At the DFT-PBEsol level, LuYO3 (P3m1, No. 156) (remark: doubtful) shows a formation energy of -3.70 eV per atom.
According to DFT-HSE06, HgMg2S2Se (P3m1, No. 156) has a calculated smallest direct gap of 2.037 eV.
According to DFT (LDA), TaMoSe4 (Cm) (+2% biaxial strain in the (100) plane) has a calculated band gap of 0.00 eV.
At the DFT-PBEsol level, Fe2Pd4GeSi (P4/mmm, No. 123) (remark: not the ground state) shows a net magnetic moment of 0.73 μB per atom.
According to DFT (LDA), HfSeTe (P3m1) (at 2 GPa) has a density of states at the Fermi level of 0.282 states/eV per atom and a mean Fermi velocity of 4.466 10⁵ m/s.
According to rev-vdW-DF2, Mg2CdSn5Se8 (Pm, No. 6) ((001) plane strained biaxially by +1.6%) has an energy relative to the unstrained cell of 1.786 meV/atom and a mean in-plane stress, positive in tension of 0.670 GPa.
At the DFT-PBE level, Ni3Sn4 (C2/m, No. 12) (uniaxial strain ε = +0.5% along [010]) shows a volume of 18.4 Å³ per atom. As measured, unstrained Ni3Sn4 (C2/m) has a volume of 17.86 Å³/atom (diffraction).
At the DFT (LDA) level, CuGaAl (Fmmm, No. 69) shows a lowest optical phonon at the zone centre (negative if imaginary) of 93.05 cm⁻¹.
According to PBE0@PBE, Ga5AlP3As3 (Pm, No. 6) ((010) plane strained biaxially by +2.4%) has a calculated band gap of 1.94 eV.
At the PET-OMat-S (machine-learned potential) level, Ta4Nb3C7 (R-3m) (+2% biaxial strain in the (0001) plane, other dimensions held) shows an energy relative to the unstrained cell of 18.38 meV/atom and a mean in-plane stress, positive in tension of 12.55 GPa.
At the DFT-PBEsol level, GaAlAsSb (P3m1, No. 156) shows a lowest optical phonon at the zone centre (negative if imaginary) of 50.97 cm⁻¹.
At the PET-OMat-S+D3(BJ) (machine-learned potential) level, tellurium-I (uniaxial strain ε = -1.5% along [1-100]) (remark: without LO-TO splitting) shows a highest zone-center phonon frequency of 135 cm⁻¹. Measurements on unstrained Te (crystalline tellurium, P3121) find a highest zone-centre phonon of 142 cm⁻¹ (Raman scattering).
At the rev-vdW-DF2 level, WTe3O12 (Pmm2, No. 25) shows a formation energy of -1.03 eV per atom.
According to MACE-MPA-0 (machine-learned potential), anatase titanium(IV) oxide has an elastic Debye temperature of 567.3 K. In the lab, TiO2 (phase not stated) shows a Debye temperature of 760 K (calorimetric, low-temperature limit).
According to PBE0@PBE, a 2D sheet of WSSe (remark: doubtful) has an ionization potential of 6.40 eV.
At the DFT-r2SCAN level, ordered Na0.5Li0.5Pd3 (C2/m, No. 12) ((001) plane strained biaxially by +2%) shows a density of states within about 0.2 eV of the Fermi level of 1.028 states/eV per atom, an energy relative to the unstrained cell of 4.575 meV/atom and a mean in-plane stress, positive in tension of 2.482 GPa.
According to DFT-PBEsol, Mn2NiAuSb2 (R3m) has a net magnetic moment of 1.48 μB per atom.
According to DFT-r2SCAN, Mg2Zn3O5 (R3m) has a hole mass (harmonic mean over directions) of 0.860 m_e.
At the DFT-HSE06 level, ordered In0.5Ga0.5As (P3m1, No. 156) shows a calculated smallest direct gap of 0.313 eV. Experimentally, In0.5Ga0.5As (alloy, F-43m) has a band gap of 0.72 eV (polycrystal, 300 K, direct, n = 5e16 to 2.5e18 cm-3, photoconductivity).
At the SevenNet-l3i5 (machine-learned potential) level, BaSrTi2Se6 (P4/mmm, No. 123) shows a formation energy of -1.39 eV per atom.
At the vdW-DF2 level, Fe3Co2Pt (P-3m1, No. 164) (constrained to the Fe3Co2Ni lattice) shows a density of states within about 0.2 eV of the Fermi level of 1.036 states/eV per atom, a spin polarisation near the Fermi level of -75.54 % and a largest spin moment on one atom of 2.748 μB.
According to LAK, Ta3WN4 (Imm2) has a calculated band gap of 0.00 eV.
According to PBEsol+D3, InGaAlAs3 (Cm, No. 8) (uniaxial strain ε = -1% along [001]) has a mean electron effective mass of 0.05 electron masses.
According to Stillinger-Weber (force field), ordered ZnS0.5Se0.5 (P3m1, No. 156) (uniaxial strain ε = -0.75% along [11-20]) (remark: without LO-TO splitting) has a highest zone-center phonon frequency of 447 cm⁻¹.